First-principles data

Compound & Space group & Case & Functional & Remark & Highest optical phonon frequency at Γ [cm⁻¹] & expt. \\
\hline
monoclinic S3 Sb2 & C2/m & ε$_{biax}$ = -1.5% in the (001) plane & PBE+D3(BJ) & without LO-TO splitting & 320 & - \\
cubic Ga1 In1 Li1 Pt1 & F-43m & - & GGA-PBE & without LO-TO splitting & 294 & - \\
tetragonal ordered Hf$_{0.5}$Zr$_{0.5}$Se$_2$ & I-4m2 & uniaxial [001] strain of -3% & GGA-PBE & without LO-TO splitting & 208 & - \\
TiNbO4 & P21 & - & MACE-MPA-0 (machine-learned potential) & without LO-TO splitting & 546 & - \\
SnTi3S8 & P-4 & - & SevenNet-0 (machine-learned potential) & without LO-TO splitting & 411 & - \\
AgCuSnBi & Pmm2 & - & GGA-PBE & without LO-TO splitting & 211 & - \\
alpha-cristobalite SiO$_2$ & P4$_1$2$_1$2 & pressure: 3 GPa & non-SCC DFTB (tight binding) & without LO-TO splitting & 1129 & SiO2 (P41212) at ambient pressure: highest zone-centre phonon 1196 cm⁻¹ (powder, infrared spectroscopy) \\
orthorhombic Ag2 S1 & Cmcm & ε$_{biax}$ = +2.4% in the (100) plane & GGA-PBEsol & without LO-TO splitting & 306 & - \\
KLuS2 & R-3m & - & MACE-MPA-0 (machine-learned potential) & without LO-TO splitting & 272 & highest zone-centre phonon 287 cm⁻¹ (single crystal, 300 K, Raman) \\
tetragonal O3 Pb1 Sn1 & P4mm & fixed PbTiO$_3$ cell & LDA & without LO-TO splitting & 859 & - \\
HfSn3O8 & I-42m & - & GGA-PBEsol & without LO-TO splitting & 714 & - \\
HgS & P63mc & +0.75% biaxial strain in the (0001) plane & WC & without LO-TO splitting & 290 & unstrained HgS (P3121): highest zone-centre phonon 342 cm⁻¹ (Raman and infrared spectroscopy) \\
MnFePdNi5 & Amm2 & - & PET-OMat-S (machine-learned potential) & without LO-TO splitting & 276 & - \\
rhombohedral Pb3 Si1 & R3m & - & LDA & without LO-TO splitting & 284 & - \\
CuAlC2O6 & R-3 & - & GGA-PBEsol & without LO-TO splitting & 1414 & - \\
2H delafossite AgCoO$_2$ & - & ε$_{biax}$ = +0.75% in the (0001) plane & SevenNet-0 (machine-learned potential) & without LO-TO splitting & 518 & - \\
cubic Hg1 Li1 P1 & F-43m & ε$_{biax}$ = +1% in the (111) plane & PBE+D3(BJ) & doubtful: the k-mesh, or the interpolation on it, may be too coarse; without LO-TO splitting & 268 & - \\
Mg3As2 & Pn-3m & +2.4% biaxial strain in the (001) plane, other dimensions held & GGA-PBEsol & without LO-TO splitting & 345 & - \\
Ge3Si3Sb8 & Pm & - & PET-OMat-S (machine-learned potential) & without LO-TO splitting & 320 & - \\
rhombohedral Be3 Hg2 S2 Se3 & R3m & - & PET-OMat-S (machine-learned potential) & without LO-TO splitting & 584 & - \\
orthorhombic O4 Sn1 Zr1 & Cmmm & - & rigid-ion Morse (force field) & without LO-TO splitting & 895 & - \\
Fe3Au & Pm-3m & - & MACE-MPA-0 (machine-learned potential) & without LO-TO splitting & 218 & - \\
PdAs2 & I4/mmm & -1.2% biaxial strain in the (001) plane & vdW-DF-cx & without LO-TO splitting & 163 & - \\
La4YLuO9 & Cm & - & MACE-MPA-0 (machine-learned potential) & without LO-TO splitting & 537 & - \\